Computed values

Compound, Symmetry, System, Functional, Remark, Result, experiment
orthorhombic WIrO₄, Cmmm, -, r²SCAN, -, density 11.05 g/cm³; mean distance to the nearest neighbour 1.966 Å; lattice constant a 6.534 Å; lattice constant b 6.692 Å; lattice constant c 3.024 Å; mean distance from the W site to its 6 nearest neighbours 1.979 Å, -
BaGa2Se2Te2, Cccm, -, r²SCAN, -, static dielectric constant 10.5, -
Sc8CuRuRh2, I4/mmm, -, PET-MAD-S 1.6 (machine-learned potential), -, volume 19.4 Å³/atom, -
tetragonal AgInAt₄, I4̄, "+1.6% (001) biaxial strain, out-of-plane dimension fixed", WC, -, computed smallest direct gap 1.287 eV, -
tetragonal Al₂LaPtGa, I4mm, -, PBEsol, -, volume 19.7 Å³/atom, -
B2 ruthenium monoaluminide, -, -0.5% (110) biaxial strain, HSE06, -, computed band gap 0.00 eV, "unstrained RuAl (Pm-3m): band gap 0 eV (metallic, no gap)"
Y2SnS, R-3m, on the lattice of Y2GeS, HSEsol, -, density of states within about 0.2 eV of the Fermi level 0.343 states/eV per atom; mean Fermi velocity 4.980 10⁵ m/s, -
monoclinic Al₂GaB₂P₅, Cm, uniaxially strained by +1.5% along [010], r²SCAN, -, "energy relative to the unstrained cell 2.106 meV/atom; uniaxial stress, positive in tension 2.655 GPa", -
MoSi2-type Au₂Al, -, uniaxially strained by +1.6% along [110], LDA, -, lowest optical phonon at the zone centre (negative if imaginary) 87.50 cm⁻¹, -
CdZn2SeTe2, P2, +1.2% uniaxial strain along [010], PBEsol, -, lowest optical phonon at the zone centre (negative if imaginary) 23.08 cm⁻¹, -
Ba4AsBr4Cl, Immm, -, PET-OMat-S (machine-learned potential), -, bulk modulus 18 GPa, -
orthorhombic MgZnGeO₄, Imma, -, HSE06, -, volume 10.2 Å³/atom, -
Ta2Ni4Al5Ge, I4/mmm, -, PBEsol, -, bulk modulus 172 GPa, -
orthorhombic ZnNi₂V₂O₈, Cmce, -, HSE06, -, formation energy -2.03 eV/atom, -
cubic HfWZn₄, F4̄3m, -, HSE03, -, density of states within about 0.2 eV of the Fermi level 0.388 states/eV per atom, -
tetragonal V₂MoRu, P4/mmm, -, MACE-MPA-0 (machine-learned potential), -, lowest optical phonon at the zone centre (negative if imaginary) 135.6 cm⁻¹, -
monoclinic CaAs₂, C2/m, -, r²SCAN, -, volume 24.3 Å³/atom, -
orthorhombic AuCu₃, Pmm2, -, PBEsol, -, formation energy 0.01 eV/atom, AuCu3 (Pm-3m): formation enthalpy -29 kJ/mol (320 K)
Ni2SnIn, P4/mmm, -, OFR2, -, density of states within about 0.2 eV of the Fermi level 0.330 states/eV per atom; mean Fermi velocity 7.072 10⁵ m/s, -
hexagonal Tl₂Ag₂SeTe, P6̄m2, -, PBEsol, without LO-TO splitting, highest zone-center phonon frequency 171 cm-1, -
rhombohedral Ag₂HfI₆, R3̄, -, r2SCAN+D3(BJ), -, lowest optical phonon at the zone centre (negative if imaginary) 19.29 cm⁻¹, -
B1 indium mononitride, -, -, optB88-vdW, without LO-TO splitting, highest zone-center phonon frequency 264 cm-1, "InN (F-43m): highest zone-centre phonon 457 cm⁻¹ (film, Raman scattering)"
orthorhombic Cs₂CaICl₃, Immm, -, LDA, doubtful: it includes the strain energy of another functional's geometry, energy of mixing from Cs2CaI4 and Cs2CaCl4 in the I4/mmm structure 67.83 meV/atom, -
orthorhombic Pb₄Se₂STe, Cmmm, -, revM06, -, volume 30.4 Å³/atom, -